Task: estimate the r2SCAN result for PtHfIrO6 (space group P21/c).
Answer: cell volume per atom 11.0 Å3/atom

Task: estimate the HSE06 result for BPO₄ (space group P4₂/m, no. 84).
Answer: theoretical E_g^dir 8.74 eV

Task: estimate the r2SCAN+U result for LiMn2O4 (space group Pnma).
Answer: ΔH_f -2.02 eV/atom
Experimentally, LiMn2O4 (Fd-3m) has a formation enthalpy of -1381 kJ/mol (298 K).

Task: estimate the r2SCAN result for CsSbO₃ (space group R3̄, no. 148).
Answer: net spin moment 0.00 Bohr magnetons per atom

Q: What does r2SCAN+rVV10 give for HfNiAs₂ (space group C2/m, no. 12)?
A: The net spin moment is 0.00 Bohr magnetons per atom.

Q: What does r2SCAN+U give for Li2MnRh2O5 (space group P3m1)?
A: The site magnetic moment (max.) is 3.87 μ_B, the μ_0M is 0.00 T and the energy of the lowest non-ferromagnetic order relative to the ferromagnetic state is -203 meV per magnetic atom.

Q: What does r2SCAN give for B5C36N5 (space group P3m1)?
A: The ΔH_f is -0.30 eV/atom.

Task: estimate the r2SCAN+rVV10 result for ZrSe₄ (space group C2/c, no. 15).
Answer: net spin moment 0.00 Bohr magnetons per atom